Calculated properties

MN15-L run on TiSn2Se6 [C2/m], -3.6% uniaxial strain along [010] (remark: doubtful: the gap is so narrow that the bands may be crossed or inverted) finished: calculated smallest direct gap = 0.594 eV
HSE06 run on Al5P3As2 [Cm] finished: calculated smallest direct gap = 2.439 eV, hole mass (harmonic mean over directions) = 0.341 m_e
HSE06 run on GaAl2N3 [P4/nmm], -1.2% biaxial strain in the (110) plane finished: calculated smallest direct gap = 3.824 eV [lab value: GaAl2N3 (alloy, P63mc): band gap = 4.87 eV (film, optical transmittance and reflectance)]
rSCAN run on CaInSiH [P3m1], on the lattice of CaInGeH finished: calculated smallest direct gap = 1.407 eV
r2SCAN+rVV10 run on chalcopyrite CdSiAs2 [I-42d] finished: calculated smallest direct gap = 1.067 eV [lab value: band gap = 1.6 eV]
evGW0@r2SCAN run on CuBS2 [I-42d], +3% biaxial strain in the (110) plane finished: calculated smallest direct gap = 2.586 eV [lab value: unstrained CuBS2 (I-42d): band gap = 3.61 eV (powder, UV-Vis diffuse reflectance)]
DD-PBE0 run on AlB3N4 [Pm] finished: calculated smallest direct gap = 5.130 eV
B3PW91 run on Na2ScInBr6 [R3] finished: calculated smallest direct gap = 3.812 eV
HSE06 run on InAl2P2As [P3m1], +3% biaxial strain in the (10-10) plane finished: calculated smallest direct gap = 1.347 eV
PBE0 run on K2O [Pnma] finished: calculated smallest direct gap = 4.412 eV
GW (G0W0@PBEsol) run on InAl4Sb5 [I-4] finished: calculated smallest direct gap = 1.712 eV
TASK run on Na2TeF6 [P-31m] finished: calculated smallest direct gap = 5.578 eV
HSE06+D3 run on BTe [P-3m1] finished: calculated smallest direct gap = 3.422 eV
DD-r2SCANH run on beta-indium monoselenide [P6_3/mmc], +1% uniaxial strain along [1-100] finished: calculated smallest direct gap = 1.558 eV [lab value: unstrained InSe (P63/mmc): band gap = 1.28 eV]
PBEsol+SOC run on AgAlSiSe4 [I-4], +2% uniaxial strain along [001], other dimensions held finished: calculated smallest direct gap = 1.930 eV
HSE06 run on MgCdZn4S6 [Pmm2] finished: calculated smallest direct gap = 3.112 eV
PBEsol+D3(BJ)-ATM run on Al2Se5 [I4/m], -1% biaxial strain in the (001) plane finished: calculated smallest direct gap = 1.942 eV
PBEsol run on B3P2Sb [P-4m2] (remark: doubtful: the gap is so narrow that the bands may be crossed or inverted) finished: calculated smallest direct gap = 0.077 eV
HSEsol run on MgBeGe2P4 [I-4] finished: calculated smallest direct gap = 1.920 eV
RS-DDH run on Au2HgSiS3Se [Cm] finished: calculated smallest direct gap = 1.254 eV
HSE06 run on tetrarooseveltite (bismuth arsenate), -0.5% biaxial strain in the (110) plane finished: calculated smallest direct gap = 4.540 eV
HSE06 run on Pb2ZnSn3Se6 [C2/m] finished: calculated smallest direct gap = 0.791 eV
DD-RSH-CAM run on Cd5S3SeTe [Imm2] finished: calculated smallest direct gap = 1.724 eV
LDA run on Ga2TeS [P-3m1], +2.25% shear strain between [1-100] and [0001] finished: calculated smallest direct gap = 0.570 eV